Crystal	Space group	Method	Formation energy [eV/atom]	observed
Al1 Cu2	R3m, no. 160	r2SCAN+D4	-0.08	Al1 Cu2 (phase not stated): formation enthalpy -16.5 kcal/mol (298 K)
Pb3CuO3Br2	C2/m	DFT (r2SCAN)	-1.08	-
Cs2 Sn4 Sr1	Cmcm, no. 63	DFT (r2SCAN)	-0.38	-
Ba1 Li1 P1	P6<sub>3</sub>/mmc, no. 194	DFT (r2SCAN)	-1.11	-
Hg1 Sn2 Sr4	R-3m, no. 166	DFT (PBE)	-0.63	-
Co<sub>2</sub>O<sub>2</sub>(SO<sub>4</sub>)·3H<sub>2</sub>O	P-1, no. 2	r2SCAN+rVV10	-1.20	-
Ag1 Cs2 Se4 Ta1	Imm2, no. 44	r2SCAN+rVV10	-1.12	-
niobium pentachloride	P-1, no. 2	r2SCAN+rVV10	-1.58	NbCl5 (C2/m): formation enthalpy -797.7 kJ/mol, or -1.378 eV per atom (at 298 K)
C1 Pt1 Zr1	F-43m, no. 216	DFT (r2SCAN)	0.39	-
cesium magnesium fluoride	Pm-3m, no. 221	DFT (r2SCAN)	-3.47	-
Be3 Tc1	P6<sub>3</sub>/mmc, no. 194	DFT (PBE)	-0.19	-
H1 Ni3 Pt1	Pm-3m, no. 221	DFT (r2SCAN)	-0.04	-
NiSn3	Cmce	DFT (r2SCAN)	-0.02	-
Ac2 Ba1 O4	P6<sub>3</sub>/mmc, no. 194	DFT (r2SCAN)	-3.33	-
Be5 Ga2 Te8	I-4m2, no. 119	DFT (r2SCAN)	-0.42	-
BaHf(BO3)2	R-3m	DFT (r2SCAN)	-3.20	-